Within DFT-LDA, Si7Ge (space group P-43m) is found to have a bulk modulus of 94 GPa.
Within GGA-PBEsol, a neutral Mg monovacancy (site 1 of 3) in ordered Mg<sub>0.5</sub>Cd<sub>0.5</sub>S<sub>0.5</sub>Se<sub>0.5</sub> (space group Pmm2, orthorhombic) (24-site supercell) is found to have a mean radial displacement of the defect's first coordination shell (positive outward) of -0.245 angstrom and a largest displacement of a host atom of 0.255 angstrom.
Ba substituting for Y in tetragonal YOCl (space group P4/nmm) (1 in 8) was studied in r²SCAN, where its net spin magnetisation per cell equals 1 μB and its maximum local spin moment equals 0.125 μB.
As measured, In0.5Al0.5N (alloy, wurtzite, P63mc) has an optical gap of 2.56 eV (film, sputtered on sapphire, degenerate n-type 10^20-10^21 cm-3, Burstein-Moss shifted). ordered In<sub>0.5</sub>Al<sub>0.5</sub>N (space group I-42d, tetragonal) was studied in r²SCAN, where its calculated bandgap energy equals 1.87 eV.
A Fe-for-Al substitution (next to 9 Al and 4 Rh) in RhCuAl<sub>6</sub> (space group P4/mmm, tetragonal) (1/24 substitution) was studied in GGA-PBE (remark: doubtful), where its density of states within about 0.4 eV of the Fermi energy equals 0.445 states/eV per atom.
TaRu<sub>2</sub>Al (space group P4/mmm, tetragonal) was studied in GGA-PBE, where its density of states within about 0.4 eV of the Fermi energy equals 0.266 states/eV per atom.
Within r²SCAN, a neutral W monovacancy in W<sub>2</sub>MoCrN<sub>4</sub> (space group P-3m1, trigonal) (32-site supercell) (remark: doubtful) is found to have a maximum local spin moment of 2.288 μB.
When Si3N4 (phase not stated) is measured, the mean surface energy is 1.8 J/m² (powder, clean, not oxidised). The (0001) surface of beta-Si3N4 (space group P63/m) (5.8 Å film) was studied in PBEsol+D3(BJ) (remark: doubtful: it includes the strain energy of another functional's geometry), where its surface energy σ equals 3.33 J/m².
A neutral Nb self-interstitial in Nb<sub>3</sub>S<sub>4</sub> (space group P6<sub>3</sub>/m, hexagonal) (28-site supercell) was studied in GGA-PBE, where its largest displacement of a host atom equals 0.234 angstrom.
The (11-20) face of Ti<sub>3</sub>NbN<sub>4</sub> (space group R-3m, rhombohedral) (thickness t = 7.4 Å) was studied in WC, where its density of states within about 0.2 eV of the Fermi energy equals 0.515 states/eV per atom.
TiAl<sub>3</sub>O<sub>6</sub> (space group R3, rhombohedral) was studied in MACE-MPA-0 (machine-learned potential), where its volume per atom equals 9.2 Å³/atom.
Within DFT-LDA, TiSSe (space group P3m1, trigonal) is found to have a volume per atom of 18.8 Å³/atom.
Within r²SCAN, the (100) surface of Hf3ZrTi2N6 (space group C2/m) (4.7 Å film) is found to have a density of states within about 0.2 eV of the Fermi energy of 0.596 states/eV per atom.
Within r²SCAN, Ge substituting for Al in InAl3As4 (space group P-43m) (1 in 12) (remark: doubtful: it includes the strain energy of another functional's geometry) is found to have an energy of substitution of 2.17 eV.
ordered In<sub>0.5</sub>Ga<sub>0.5</sub>As<sub>0.5</sub>Sb<sub>0.5</sub> (space group R3m, rhombohedral) was studied in GGA-PBE, where its length of lattice vector a equals 4.383 angstrom and its unit-cell edge length c equals 21.67 angstrom.
ordered Sb<sub>2</sub>Se<sub>2.5</sub>S<sub>0.5</sub> (space group Pmn2<sub>1</sub>, orthorhombic) was studied in PBE+D3(BJ), where its calculated density equals 5.828 g/cm^3, its mean distance to the closest neighbouring atom equals 2.656 angstrom, its length of lattice vector a equals 3.964 angstrom, its unit cell dimension b equals 11.68 angstrom, its unit-cell edge length c equals 11.25 angstrom and its average nearest-neighbor distance for selenium atoms equals 2.701 angstrom.
Within GGA-PBEsol, the (110) face of YVRu<sub>2</sub> (space group P4/mmm, tetragonal) (thickness t = 8.7 Å) is found to have a surface energy σ of 1.78 J/m².
Within GGA-PBE, the (11-20) surface of L11 NiCu (space group R-3m) (7.4 Å film) (remark: doubtful: it includes the strain energy of another functional's geometry) is found to have a surface energy σ of 2.02 J/m².
Within GGA-PBE, a (001) slab of PdAu<sub>2</sub> (ca. 12 Å thick, outermost gold exchanged for silver) is found to have a density of states within about 0.2 eV of the Fermi energy of 0.405 states/eV per atom.
Within r²SCAN+D4, Bi<sub>8</sub>O<sub>8</sub>TeSe<sub>3</sub> (space group C2/m, monoclinic) is found to have an enthalpy of mixing ΔH<sub>mix</sub> from the I4/mmm end members Bi<sub>2</sub>O<sub>2</sub>Se and Bi<sub>2</sub>O<sub>2</sub>Te of 5.998 meV/atom.
An Ag-for-Zn substitution in ordered Mg<sub>0.75</sub>Zn<sub>0.25</sub>O (space group Pm-3m, cubic) (1/4 substitution) was studied in GGA-PBE (remark: doubtful), where its net spin magnetisation per cell equals 0.408 μB and its maximum local spin moment equals 0.133 μB.
The (10-10) face of HgS (space group P6<sub>3</sub>mc, hexagonal) (thickness t = 10.8 Å) was studied in GGA-PBEsol, where its workfunction equals 5.07 eV.
An In-for-Cd substitution in ordered Mg<sub>0.25</sub>Cd<sub>0.25</sub>Zn<sub>0.5</sub>O (space group Pmm2, orthorhombic) (biaxial ε<sub>∥</sub> = -3% on (100) ≡ {100}_tet, doping level 1/4) was studied in DFT-LDA, where its length of lattice vector a equals 3.387 angstrom, its unit cell dimension b equals 6.398 angstrom, its unit-cell edge length c equals 4.461 angstrom, its average distance from the dopant site to its 4 nearest neighbors equals 2.061 angstrom and its relative change in volume per atom equals 0.414 %.
Within optB88-vdW, the (11-20) surface of Zn5S4Se (space group R3m) (3.8 Å film) (remark: doubtful: it includes the strain energy of another functional's geometry) is found to have a surface energy σ of 0.49 J/m².
In the lab, GaSe (P-6m2) shows a work function of 5.2 eV (ultraviolet photoemission in ultrahigh vacuum). The (11-20) face of GaSe (space group P6<sub>3</sub>/mmc, hexagonal) (thickness t = 5.8 Å) was studied in PBE+SOC, where its workfunction equals 5.04 eV.
The (0001) surface of Ag3AuS2 (space group R32) (11.0 Å film) was studied in DFT-LDA, where its surface energy σ equals 0.94 J/m².
A sheet of HfTiS4 (space group P2/m) (1 layer) was studied in PET-OMat-S+D3(BJ) (machine-learned potential), where its cleaving energy equals 0.44 J/m².
A neutral Te vacancy in a sheet of WSeTe (36-atom cell, from the pure elements) was studied in rev-vdW-DF2 (remark: doubtful: it includes the strain energy of another functional's geometry), where its formation energy equals 2.02 eV.
An O-for-N substitution (next to 3 Sc and 3 Y) in YScAlN<sub>3</sub> (space group P3m1, trigonal) (1/12 substitution) was studied in PW91 (remark: doubtful: it includes the strain energy of another functional's geometry), where its energy of substitution equals -2.90 eV.
ordered W<sub>0.5</sub>Mo<sub>0.5</sub>Si<sub>2</sub> (space group C2/m, monoclinic) was studied in GGA-PBE, where its length of lattice vector a equals 8.505 angstrom, its unit cell dimension b equals 3.224 angstrom, its unit-cell edge length c equals 6.447 angstrom, its calculated density equals 7.961 g/cm^3, its mean distance to the closest neighbouring atom equals 2.609 angstrom and its lattice angle β of the conventional cell equals 112.3 degrees.
An isolated sheet of In<sub>2</sub>S<sub>3</sub> (space group R-3m, rhombohedral) (3-layer-thick film) was studied in PBE+D3(BJ), where its electron affinity χ equals 5.89 eV.
The (100) surface of NbMoAs2 (space group Imm2) (10.0 Å film) was studied in PET-OMat-S (machine-learned potential), where its surface energy σ equals 1.64 J/m².